Simulation summary

β-diindium triselenide by LDA (VWN) (remark: doubtful) → near-Fermi-level density of states (DOS, window half-width ≈ 0.2 eV) 0.126 states/eV per atom
MoWN2 (P-3m1, trigonal), +3% uniaxial strain along [1-100] by PW91 → near-Fermi-level density of states (DOS, window half-width ≈ 0.2 eV) 0.447 states/eV per atom, ⟨v_F⟩ 7.137 10⁵ m/s
MnV3NbTa (R3m, rhombohedral), -2% biaxial strain in the (0001) plane by WC → near-Fermi-level density of states (DOS, window half-width ≈ 0.2 eV) 0.505 states/eV per atom
Fe2MnSi (Fm-3m, cubic), +2.4% uniaxial strain along [111] by RPBE → near-Fermi-level density of states (DOS, window half-width ≈ 0.2 eV) 0.987 states/eV per atom, ⟨v_F⟩ 1.344 10⁵ m/s, near-E_F spin polarization 97.40 %, max. atomic spin moment m_s 2.410 μB
TaTiGe2 (Pmm2, orthorhombic), +2% biaxial strain in the (100) plane by SCAN → near-Fermi-level density of states (DOS, window half-width ≈ 0.2 eV) 0.416 states/eV per atom, ⟨v_F⟩ 6.200 10⁵ m/s
Ag3Ni (P4/mmm, tetragonal), -1.5% uniaxial strain along [110], other dimensions held by LAK (remark: doubtful) → near-Fermi-level density of states (DOS, window half-width ≈ 0.2 eV) 0.480 states/eV per atom
NiFeMn4B4 (C2/m, monoclinic) by DFT-PBEsol → near-Fermi-level density of states (DOS, window half-width ≈ 0.2 eV) 0.895 states/eV per atom, near-E_F spin polarization 15.55 %, max. atomic spin moment m_s 1.655 μB
CaAl2Si2 (P-3m1), +2% biaxial strain in the (0001) plane by DFT-PBE → near-Fermi-level density of states (DOS, window half-width ≈ 0.2 eV) 0.156 states/eV per atom, E(ε) − E(0) 7.820 meV/atom, average in-plane normal stress (+ tensile, − compressive) 2.904 GPa
SnInPd (Amm2, orthorhombic) by DFT-PBE (remark: doubtful) → near-Fermi-level density of states (DOS, window half-width ≈ 0.2 eV) 0.457 states/eV per atom
Sn2AuLi (P-3m1, trigonal) by DFT-r2SCAN → near-Fermi-level density of states (DOS, window half-width ≈ 0.2 eV) 0.335 states/eV per atom, ⟨v_F⟩ 10.09 10⁵ m/s
nickel ditelluride (P-3m1, trigonal), on the lattice of PtTe2 by rev-vdW-DF2 → near-Fermi-level density of states (DOS, window half-width ≈ 0.2 eV) 0.564 states/eV per atom, ⟨v_F⟩ 5.031 10⁵ m/s, unscreened plasma frequency along c 4.163 eV, direction-averaged resistivity scaling figure of merit (ρ_0λ) 15.13 10⁻¹⁶ Ω m², resistivity–mean free path product in the basal plane 14.27 10⁻¹⁶ Ω m², ρ_0λ along c 17.18 10⁻¹⁶ Ω m²
Au5Ba (P6/mmm, hexagonal) by DFT-PBEsol (remark: doubtful) → near-Fermi-level density of states (DOS, window half-width ≈ 0.2 eV) 0.489 states/eV per atom
MoNbTe4, 2D sheet by DFT-PBEsol → near-Fermi-level density of states (DOS, window half-width ≈ 0.2 eV) 0.732 states/eV per atom, average two-dimensional elastic modulus E_2D 43.84 N/m
Sc2OSeTe (R3m) by DFT-PBE → near-Fermi-level density of states (DOS, window half-width ≈ 0.2 eV) 0.156 states/eV per atom
Zr3NiSi4 (Pm) by DFT-PBE → near-Fermi-level density of states (DOS, window half-width ≈ 0.2 eV) 0.533 states/eV per atom
GaScN2 (P4/mmm, tetragonal), on the lattice of ScInN2 by DFT-PBE (remark: doubtful) → near-Fermi-level density of states (DOS, window half-width ≈ 0.2 eV) 0.085 states/eV per atom
NiPt (R-3m) by DFT-PBE → near-Fermi-level density of states (DOS, window half-width ≈ 0.2 eV) 1.512 states/eV per atom, ⟨v_F⟩ 3.231 10⁵ m/s, near-E_F spin polarization -69.70 %, max. atomic spin moment m_s 0.805 μB; vs expt.: Ni0.5Pt0.5 (alloy, Fm-3m): ordered moment = 0.28 μB (for Ni, magnetic diffuse neutron scattering)
Ti2CS2 (I4/mmm), at 6 GPa by PBE+D3(BJ) (remark: doubtful) → near-Fermi-level density of states (DOS, window half-width ≈ 0.2 eV) 0.292 states/eV per atom
MoTiN2 (P63/mmc, hexagonal) by AM05 → near-Fermi-level density of states (DOS, window half-width ≈ 0.2 eV) 0.594 states/eV per atom
FeNi2Ge (P4/mmm) by DFT-PBEsol (remark: not the ground state) → near-Fermi-level density of states (DOS, window half-width ≈ 0.2 eV) 0.743 states/eV per atom, ⟨v_F⟩ 2.068 10⁵ m/s, near-E_F spin polarization -63.33 %, max. atomic spin moment m_s 2.052 μB
Ir3Ta (Pm-3m, cubic), on the lattice of HfIr3 by DFT-PBE → near-Fermi-level density of states (DOS, window half-width ≈ 0.2 eV) 0.388 states/eV per atom, ⟨v_F⟩ 5.742 10⁵ m/s
CuBaP (P63/mmc, hexagonal) by DFT-PBEsol → near-Fermi-level density of states (DOS, window half-width ≈ 0.2 eV) 0.195 states/eV per atom
Rh3Mo2 (P-3m1, trigonal) by DFT-PBE → near-Fermi-level density of states (DOS, window half-width ≈ 0.2 eV) 1.275 states/eV per atom
ScGe2InTe5 (P3m1) by DFT-r2SCAN (remark: doubtful) → near-Fermi-level density of states (DOS, window half-width ≈ 0.2 eV) 0.104 states/eV per atom
Zr3O (R-3c) by DFT-PBE → near-Fermi-level density of states (DOS, window half-width ≈ 0.2 eV) 0.444 states/eV per atom
SnC (Fm-3m) by DFT-PBEsol → near-Fermi-level density of states (DOS, window half-width ≈ 0.2 eV) 0.424 states/eV per atom, ⟨v_F⟩ 6.601 10⁵ m/s
Ni3Co2RuSi3 (Amm2, orthorhombic), on the lattice of RuPd2Ni3Si3 by DFT-PBE → near-Fermi-level density of states (DOS, window half-width ≈ 0.2 eV) 0.825 states/eV per atom, near-E_F spin polarization -31.21 %, max. atomic spin moment m_s 0.856 μB
Mo2CoNiSi2 (R-3m), +1.5% uniaxial strain along [11-20] by optB88-vdW → near-Fermi-level density of states (DOS, window half-width ≈ 0.2 eV) 0.637 states/eV per atom
NiFe (P-6m2, hexagonal) by PW91 → near-Fermi-level density of states (DOS, window half-width ≈ 0.2 eV) 0.838 states/eV per atom, ⟨v_F⟩ 3.401 10⁵ m/s, near-E_F spin polarization -61.60 %, max. atomic spin moment m_s 2.590 μB; vs expt.: Fe0.5Ni0.5 (alloy, Fm-3m): ordered moment = 2.54 μB (single crystal, for Fe, 300 K, disordered, neutron scattering)
Fe3PtPd2 (P4/mmm) by DFT-PBE → near-Fermi-level density of states (DOS, window half-width ≈ 0.2 eV) 0.667 states/eV per atom, near-E_F spin polarization -54.89 %, max. atomic spin moment m_s 2.969 μB
AlInNSb (Cm, monoclinic), +2% biaxial strain in the (010) plane by DFT-r2SCAN → near-Fermi-level density of states (DOS, window half-width ≈ 0.2 eV) 0.215 states/eV per atom
AgW3 (P2/m, monoclinic) by DFT-PBEsol → near-Fermi-level density of states (DOS, window half-width ≈ 0.2 eV) 0.655 states/eV per atom